Cd4ZnHgSe6 (P1) by rVV10 (remark: doubtful: it includes the strain energy of another functional's geometry) → excess enthalpy over a mechanical mixture of Cc Cd2HgSe3 and Cc Cd2ZnSe3 3.534 meV per atom
CrSe2 (Pa-3, #205), cell parameters taken from CrS2 by TM → calculated VBM–CBM gap 0.0 eV [measured: CrSe2 (1H (trigonal prismatic) monolayer, P63/mmc): band gap = 0.75 eV (monolayer, film, nanostructure, scanning tunneling spectroscopy)]
Nb2MoCo (P4/mmm, #123), [001] axis strained uniaxially by +1.2% by SevenNet-l3i5 (machine-learned potential) → strain energy 0.501 meV per atom, σ (uniaxial, tension positive) 0.808 GPa
InAl3N4 (P3m1), on the lattice of GaAl3N4 by GLLB-SC → calculated VBM–CBM gap 3.0 eV
CdSbP (C2, #5), [100] axis strained uniaxially by +0.5% by PBEsol → strain energy 0.105 meV per atom, σ (uniaxial, tension positive) 0.259 GPa
Cu2HgPbS4 (I-42m, #121) by PET-OMAD-S (machine-learned potential) → V/N 22 Å3/atom
PdCuSb2 (P-3m1, #164), cell parameters taken from PdAuSb2 by PBEsol → in-plane ρλ product 10.76 10⁻¹⁶ Ω m², ρ_0λ along c 14.78 10⁻¹⁶ Ω m²
IrN2 (P21/c), -1.2% biaxial strain in the (010) plane by PBEsol (remark: without LO-TO splitting) → ω_max(Γ) 919 1/cm
SrAs3 (C2/m, #12) by PET-MAD-S 1.6 (machine-learned potential) → enthalpy of formation -0.7 eV/atom
MgNiTh2N4 (Pmm2), +4.5% shear strain between [001] and [100] by PBEsol (remark: without LO-TO splitting) → ω_max(Γ) 612 1/cm
rhombohedral perovskite BiAlO3 by r2SCAN → bulk modulus 140 GPa
Au3AsTe4 (I-42m, #121), (001) in-plane biaxial strain of +2.25% by r2SCAN → lattice parameter a 6.421 angstrom, c lattice constant 11.99 angstrom, density ρ 7.899 g/cm3, average nearest-neighbour interatomic distance 2.715 angstrom, shortest As–neighbor distance in the first coordination shell 2.734 angstrom, d_max from As to its first coordination shell 2.734 angstrom
LuRh2PtB (P4/mmm, #123) by PBEsol+DMFT → largest long-lived d-shell local moment in the paramagnetic state 0.000 Bohr magnetons, largest instantaneous d-electron local moment 1.193 Bohr magnetons
Pb2HgZn3O6 (P3m1, #156) by PBEsol (remark: without LO-TO splitting) → ω_max(Γ) 522 1/cm
Zn3Ga2Se6 (R3, #146), [0001] axis strained uniaxially by +2% by HSE06 → calculated VBM–CBM gap 2.2 eV
LiFeF6 (P312, #149) by PBEsol → V/N 11 Å3/atom
Mg3Hf2TiIr3Al3 (Imm2, #44), (001) in-plane biaxial strain of -0.75% by r2SCAN → frequency of the lowest Γ-point optical mode (negative values denote imaginary frequencies) 87.37 1/cm, ⟨ε_∞⟩ 17.25, n_avg (long-wavelength limit, mean over directions) 4.153
MgLa2VO6 (R-3) by HSE06 → enthalpy of formation -3.2 eV/atom
W2GaSi3 (P4mm, #99) by PBEsol → V/N 14 Å3/atom
AgSeO3 (P21/m), +1.5% biaxial strain in the (001) plane by PBEsol → frequency of the lowest Γ-point optical mode (negative values denote imaginary frequencies) -96.60 1/cm
IrAg2Co3 (P2/m, #10) by PBEsol → calculated VBM–CBM gap 0.0 eV
MgSc2GeO6 (P-3m1), +1.6% biaxial strain in the (0001) plane, other dimensions held by SevenNet-l3i5 (machine-learned potential) → strain energy 5.921 meV per atom, mean in-plane stress (negative in compression) 4.556 GPa
La3NAs2 (Immm, #71) by LDA → average DOS within approximately ±0.2 eV of the Fermi level 0.177 states/eV per atom
KNO3 (R3m, #160), +1% biaxial strain parallel to (10-10), zero out-of-plane strain by PBEsol → strain energy -0.069 meV per atom, mean in-plane stress (negative in compression) 0.374 GPa
Ta3Os2RuFe3Zn3 (Imm2, #44) by PBEsol → V/N 14 Å3/atom
Al2CO (P-4m2, #115), (001) in-plane biaxial strain of +4.5% by PBEsol → strain energy 28.32 meV per atom, mean in-plane stress (negative in compression) 9.178 GPa
Al7AsSb6 (R3m, #160) by r2SCAN (remark: without LO-TO splitting) → ω_max(Γ) 359 1/cm
MgPd5 (Cmmm, #65), (001) in-plane biaxial strain of +1.2% by r2SCAN+SOC → average DOS within approximately ±0.2 eV of the Fermi level 0.983 states/eV per atom, strain energy 1.997 meV per atom, mean in-plane stress (negative in compression) 1.496 GPa
MgCd3SeTe3 (P3m1, #156), [11-20] axis strained uniaxially by +0.75% by rMS-RPBEl → V/N 34 Å3/atom
MgAgZn2 (I4/mmm, #139) by r2SCAN → frequency of the lowest Γ-point optical mode (negative values denote imaginary frequencies) 114.0 1/cm, phonon contribution to the basal-plane electrical resistivity at room temperature 6.251 μΩ cm, phonon-limited resistivity along the c axis at room temperature 11.17 μΩ cm, electron-phonon coupling constant λ 0.352, electronic mean free path at room temperature 15.71 nm
LiIn3As2Te2 (P-4m2, #115) by PBEsol → electron effective mass 0.05 m₀
HgBiP (R3m, #160) by PBEsol → frequency of the lowest Γ-point optical mode (negative values denote imaginary frequencies) 36.41 1/cm